1. ordered Ge0.7Si0.3 (space group Imm2): PBE volume 22.8 Å³/atom
2. spinel zinc rhodium oxide: r2SCAN volume 11.1 Å³/atom; vs experiment: volume = 11.12 Å³/atom (diffraction)
3. Bi2Sb2Se3STe2 (space group Pm): PET-MAD-S 1.6+D3(BJ) (machine-learned potential) volume 29.2 Å³/atom
4. Al3As2P (space group Cc): GFN1-xTB (tight binding) volume 21.5 Å³/atom
5. laurionite-type HPbOBr: r2SCAN volume 19.2 Å³/atom
6. YScAs2 (space group P4/mmm): PET-MAD-S 1.6 (machine-learned potential) volume 22.8 Å³/atom
7. beta-indium monoselenide: r2SCAN+rVV10 volume 29.7 Å³/atom
8. AlIn2B3N6 (space group Cm): PBEsol volume 10.6 Å³/atom
9. Li2CdPd (space group Fm-3m): PBEsol volume 14.6 Å³/atom
10. zirconium germanate (space group C2/m): PBEsol volume 12.9 Å³/atom; vs experiment: ZrGeO4 (I41/a): volume = 10.41 Å³/atom (diffraction)
11. YMn6SnGe5 (space group P-6m2): PBE volume 15.1 Å³/atom
12. HfWO4 (space group Pc): PET-MAD-S 1.6 (machine-learned potential) volume 10.9 Å³/atom
13. InSbSe3 (space group R3m): PET-OMAD-S+D3(BJ) (machine-learned potential) volume 24.1 Å³/atom
14. Fe6ZnHgC2 (space group Fm-3m): PBE volume 11.3 Å³/atom
15. ordered Pt2Si0.75Ge0.25 (space group I4/mmm): PET-OMat-S (machine-learned potential) volume 16.1 Å³/atom
16. Heusler Ni2MnSn (space group Fm-3m): PBE volume 13.8 Å³/atom; vs experiment: volume = 13.91 Å³/atom (diffraction)